Calculated properties

With HSE06@PBE, we obtain for Ge4SSe2Te (space group #6) a computed minimum direct band gap of 1.121 eV.
With DFT-PBE, we obtain for CuAl (space group Pm-3m) a crystal density of 5.621 g/cm³, a mean NN distance of 2.590 Å, a lattice parameter along the a axis of 2.991 Å and a mean bond length between the Cu site and its 8 nearest neighbours of 2.590 Å. In the lab, CuAl (η, C2/m) shows a density of 5.31 g/cm³.
Calculations on GeZrO4 (space group #125) with WC (remark: doubtful) yield an average electron effective mass of 1.01 m_e.
Calculations on Ge2Y2Te5 (space group #164) (+0.75% biaxial strain in the (0001) plane) with HSE06@PBE yield a computed bandgap energy of 1.34 eV.
Calculations on barium manganite (space group #186) with DFT-PBEsol yield a lattice parameter along the a axis of 5.640 Å, a c of 4.862 Å, a crystal density of 5.957 g/cm³, a mean NN distance of 2.083 Å, a shortest Ba–neighbor distance in the first coordination shell of 2.832 Å and a largest Ba–ligand distance in the first coordination shell of 3.548 Å. Measurements on it find a = 5.672 Å (α, BaNiO3 type, X-ray diffraction) and a density of 6.06 g/cm³ (α, BaNiO3 type, pycnometry).
Calculations on KScO2 (space group R-3m) (+1.6% biaxial strain in the (0001) plane) with DFT-PBE yield an avg. in-plane stress (+ = tension) of 3.928 GPa.
With DFT-PBEsol, we obtain for Zr2PbSiO8 (space group #119) (+2.4% uniaxial strain along [001], other dimensions held) a computed minimum direct band gap of 1.972 eV.
With DFT-PBEsol, we obtain for ruthenium nickel silicide (RuNiSi4) (space group #166) (at 2.5 GPa) a density of states within about 0.2 eV of the Fermi energy of 0.345 states/eV per atom.
With MACE-MPA-0 (machine-learned potential), we obtain for ruthenium molybdenum silicide (RuMoSi4) (space group #67) a GH of 106.3 GPa, a VRH-averaged elastic modulus E of 272.8 GPa, a Voigt-Reuss-Hill Poisson ratio ν_VRH of 0.282, a longitudinal wave speed cL in a polycrystal of 7.330 km s⁻¹, a transverse wave speed cT in a polycrystalline solid of 4.036 km s⁻¹ and a ΘD (elastic) of 567.9 K.
Calculations on wurtzite gallium antimonide with DFT (LDA) (remark: without LO-TO splitting) yield a top zone-centre optical mode of 231 1/cm. In the lab, GaSb (zinc blende, F-43m) shows a highest zone-centre phonon of 225.6 cm⁻¹ (Raman scattering).
Calculations on the Cr-Co-Pd-Ni compound Cr3CoPdNi (space group #99) with PET-OMat-S (machine-learned potential) yield an atomic volume of 12.6 Å³/atom.
Calculations on Mg2AsI (space group #160) with DFT-PBEsol yield an atomic volume of 31.2 Å³/atom.
Calculations on Zn2HfZrO6 (space group Fm-3m) with DFT-PBEsol yield an atomic volume of 13.3 Å³/atom.
Calculations on Ag3ClBr2 (space group #164) with RPBE yield a bulk modulus B0 of 29 GPa.
Calculations on the Ir-Co compound Ir3Co7 (space group #156) with DFT-PBEsol yield a computed bandgap energy of 0.00 eV.
Calculations on the Ru-In compound RuIn3 (space group #136) (+3% uniaxial strain along [001], other dimensions held) with DFT-PBEsol yield a computed minimum direct band gap of 0.596 eV.